Computed values

Formula & Space group & Case & measured & Method & Remark & Result \\
\hline
rhombohedral InGaMgO₄ & R3m & (112̄0) surface plane, 5.0 Å film & - & DFT-PBEsol & - & surface energy 1.27 J/m2 \\
monoclinic hafnium tetrachloride (HfCl₄) & P2/c & - & - & optB88-vdW & - & computed band gap 3.81 eV \\
C54 titanium digermanide & - & (1 0 0) surface plane, 3.7 Å film & - & SevenNet-0 (machine-learned potential) & - & surface energy 1.05 J/m2 \\
SnSiGe2O8 & P-1 & - & - & DFT (LDA) & - & mean electron effective mass 0.17 m_e \\
Hf5Zr2NbN8 & Pm & - & - & RPBE & - & density of states within about 0.4 eV of the Fermi level 0.305 states/eV per atom \\
SrPbF4 & R-3m & (11-20) surface, 6.2 Å film & - & HSE06@PBE & - & computed band gap 5.75 eV \\
cubic lanthanum hexaboride (LaB₆) & Pm3̄m & (1 1 1) surface plane, 7.2 Å film & - & DFT-PBE & doubtful & density of states within about 0.2 eV of the Fermi level 0.101 states/eV per atom \\
monoclinic ZrTiGe₂Si₂ & P2 & - & - & DFT-PBE & - & lattice constant a 5.066 Å; lattice constant b 8.674 Å; lattice constant c 5.134 Å; β of the conventional cell 119.4 ° \\
NiGe & Pmmn & - & - & DFT (r2SCAN) & - & density of states within about 0.2 eV of the Fermi level 0.306 states/eV per atom; mean Fermi velocity 6.205 10⁵ m/s \\
TiTaSiGe & Pmmn & (100) surface, 5.4 Å film & - & DFT-PBE & - & surface energy 1.87 J/m2 \\
wurtzite cadmium sulfide & - & (101̄0) surface plane, 18.2 Å film & bulk CdS (P63mc): band gap = 2.42 eV (bulk) & DFT-PBE & - & computed smallest direct gap 1.295 eV \\
trigonal platinum disulfide (PtS₂) & P3̄m1 & - & a = 3.543, c = 5.039 Å (Cd(OH)2 type, 293 K, X-ray powder diffraction), density = 7.66 g/cm³ (hexagonal, powder) & PBE+D3(BJ) & - & lattice constant a 3.579 Å; lattice constant c 4.667 Å; density 8.312 g/cm³; mean distance to the nearest neighbour 2.392 Å; mean spacing of the layers 4.668 Å \\
wurtzite gallium antimonide & - & (101̄0) surface plane, 11.2 Å film & GaSb (cubic, F-43m): electron affinity = 4.06 eV (300 K) & DFT-PBEsol & - & electron affinity 4.11 eV \\
YLuNi2Sb2 & P-4m2 & - & - & hybrid DFT (HSE06) & doubtful: it includes the strain energy of another functional's geometry & energy of mixing from LuNiSb and YNiSb in the F-43m structure 1.79 meV/atom \\
sinoite (disilicon dinitride oxide) & - & neutral silicon vacancy, 30-atom cell & - & mBJ & - & net spin moment of the cell 4 μB; largest spin moment on one atom 0.750 μB \\
tetragonal InAlN₂ & I4̄2d & (1 1 0) surface plane, 5.0 Å film & - & DFT (LDA) & - & electron affinity 4.67 eV \\
orthorhombic SrCaZnN₂ & Cmcm & - & - & MACE-MPA-0 (machine-learned potential) & - & bulk modulus 71 GPa \\
brucite-type H₂ZnO₂ & - & nanosheet, 3 layers & - & PBE+D3(BJ) & - & electron affinity 1.51 eV \\
tetragonal gallium phosphate (GaPO₄) & I4̄ & - & GaPO4 (P3121): band gap = 7.1 eV & HSE06@PBE & - & computed band gap 6.55 eV \\
trigonal InAlAs₂ & P3m1 & (112̄0) surface plane, 10.4 Å film & - & DFT-PBEsol & - & computed band gap 1.16 eV \\
ε-indium sulfide & - & - & a = 6.561, c = 17.57 Å (diffraction); In2S3 (β, I41/amd): density = 4.61 g/cm³ & DFT (LDA) & - & lattice constant a 6.510 Å; lattice constant c 17.42 Å; density 5.078 g/cm³; mean distance to the nearest neighbour 2.531 Å; shortest distance between two atoms 2.531 Å \\
monoclinic Cs₂MnTe₂ & C2/c & - & - & PBE+U & - & largest spin moment on one atom 4.519 μB \\
cubic potassium chloride (KCl) & Pm3̄m & barium on the potassium site, 1 in 16 & - & DFT (LDA) & - & substitution energy 1.13 eV \\
hexagonal NaLiO & P6₃/mmc & neutral sodium vacancy, 24-atom cell & - & PBE+D3(BJ) & - & net spin moment of the cell 1 μB; largest spin moment on one atom 0.115 μB \\
cubic Pd₃In & Pm3̄m & (1 1 1) surface plane, 6.8 Å film & - & DFT (LDA) & - & mean distance to the nearest neighbour 2.745 Å; distance between the film's outermost nuclei 4.628 Å; shortest distance between two atoms 2.736 Å \\
orthorhombic zirconium diselenide (ZrSe₂) & Pca2₁ & (1 0 0) surface plane, 10.0 Å film & - & DFT-PBEsol & - & mean distance to the nearest neighbour 2.575 Å; distance between the film's outermost nuclei 8.872 Å; shortest distance between two atoms 2.450 Å \\
monoclinic Co₆Ni₂SiGe₃ & Pm & - & - & DFT (r2SCAN) & - & mean distance from Ge to its 10 nearest neighbours 2.454 Å; mean distance from Si to its 10 nearest neighbours 2.424 Å \\
CoNiAsP & Pmm2 & - & - & DFT-PBE & - & volume 13.2 Å³/atom \\
Be12Ti & I4/mmm & neutral Ti vacancy, 52-atom cell, Be-rich & - & LAK & doubtful: it includes the strain energy of another functional's geometry & formation energy 2.56 eV \\
BeZn4Se5 & I-4m2 & (100) surface, 4.0 Å film & - & DFT-PBE & - & mean distance to the nearest neighbour 2.329 Å; distance between the film's outermost nuclei 2.652 Å; shortest distance between two atoms 2.138 Å \\
orthorhombic Cd₃SeTe₂ & Imm2 & (0 1 0) surface plane, 13.5 Å film & - & SevenNet-l3i5 (machine-learned potential) & - & surface energy 0.18 J/m2 \\
SnSi5N8 & Pm & - & - & DFT (r2SCAN) & - & volume 11.3 Å³/atom \\